DFT results

MS2 run on Cu2FeSnSe4 [I-42m] finished: DOS within ~0.2 eV of EF = 0.133 states/eV per atom, spin polarization P close to the Fermi level = 19.71 %, highest spin moment of any atom = 3.254 μ_B
MACE-MPA-0 (machine-learned potential) run on TiNi2Au [Fm-3m] finished: enthalpy of formation = -0.3 eV atom⁻¹
DFT-PBE run on cubic HfSnO3 finished: calculated energy band gap = 1.8 eV
DFT-PBEsol run on Li3Ni3AgO8 [R-3m], +3% biaxial strain in the (0001) plane, other dimensions held (remark: doubtful: the average over energy may be far from the value at the Fermi level itself, and can even change the other way) finished: DOS within ~0.4 eV of EF = 0.514 states/eV per atom
r2SCAN+D4 run on InAg [P4/mmm] finished: volume = 20 Å3/atom
DFT (LDA) run on Mg2TiO4 [P4122], -4.5% biaxial strain in the (001) plane finished: cell length a = 5.653 Å, c lattice constant = 8.726 Å, calculated density = 3.822 g/cm3, mean nearest-neighbour distance = 1.907 Å, minimum first-shell coordination distance d_min of O = 1.856 Å, distance from oxygen to the furthest atom in its first coordination sphere = 2.086 Å; vs measured: unstrained Mg2TiO4 (tetragonal qandilite, P4122): a = 5.974, c = 8.414 Å (low-temperature form synthesized at 773 K); unstrained Mg2TiO4 (tetragonal, P4122): density 3.52 g/cm³
PBE+D3(BJ) run on MoReTe4 [P-6m2] finished: volume = 24 Å3/atom
DFT-PBE run on VTiHf2O8 [Cm] finished: calculated energy band gap = 0.7 eV
MACE-MPA-0 (machine-learned potential) run on scandium aluminate [R3m] finished: wavenumber of the lowest-lying optical phonon at the Brillouin zone centre (negative if imaginary) = 192.1 1/cm
MEAM (force field) run on 3C-silicon carbide, [001] axis strained uniaxially by -0.5% finished: wavenumber of the lowest-lying optical phonon at the Brillouin zone centre (negative if imaginary) = 1141 1/cm
DFT-PBEsol run on TiNbCAl [R3m] finished: calculated density = 5.316 g/cm3, mean nearest-neighbour distance = 2.307 Å, cell length a = 3.045 Å, c lattice constant = 20.98 Å, ⟨dNN⟩ (Al site, 12-fold coordination) = 2.969 Å
DFT-r2SCAN run on thenardite-type silver sulphate, under biaxial strain of -1% in the (100) plane finished: volume = 14 Å3/atom; vs measured: unstrained Ag2SO4 (Fddd): volume 13.40 Å³/atom (diffraction)
PET-MAD-S 1.6 (machine-learned potential) run on Pt9Mo [P-6m2] (remark: without LO-TO splitting) finished: top zone-centre optical mode = 240 1/cm
HSE06@PBE run on zinc tungstate [F-43m], in the ZnTeO4 lattice finished: calculated minimum direct band gap = 6.660 eV
PBE+D3 run on AgNaClBr [R3m], under biaxial strain of +1% in the (0001) plane (remark: without LO-TO splitting) finished: top zone-centre optical mode = 169 1/cm
DFT (LDA) run on Ni2Co2FeAl3 [I4mm] finished: net spin moment = 0.6 μB/atom
DFT-r2SCAN run on Ca4GeN4 [P2_1/c], under biaxial strain of -3% in the (010) plane finished: harmonic mean of the directional hole effective masses = 1.297 m_e, strain energy per atom = 18.50 meV atom⁻¹, avg. in-plane stress (+ = tension) = -6.726 GPa
DFT-PBEsol run on Gd2TiN3 [Immm], +2% biaxial strain in the (100) plane, other dimensions held finished: net spin moment = 2.3 μB/atom
DFT-PBE run on Cu7InO4 [C2/m], [001] axis strained uniaxially by +1% finished: volume = 15 Å3/atom
DFT-r2SCAN run on InGaO3 [Cm], +1.6% uniaxial strain along [001] finished: harmonic mean of the directional hole effective masses = 1.952 m_e, strain energy per atom = 1.451 meV atom⁻¹, uniaxial stress σ (positive in tension) = 2.456 GPa
DFT-PBE run on PdPtCo2 [Cmmm] finished: net spin moment = 1.1 μB/atom
DFT-PBE run on HfGeSiS6 [P2] finished: volume = 33 Å3/atom
DFT-PBE run on GeBiGaSe4 [I-4m2], 1 GPa finished: volume = 25 Å3/atom
DFT-PBE run on Pd2GeSi [P4/mmm] (remark: doubtful) finished: cell length a = 3.046 Å, c lattice constant = 6.640 Å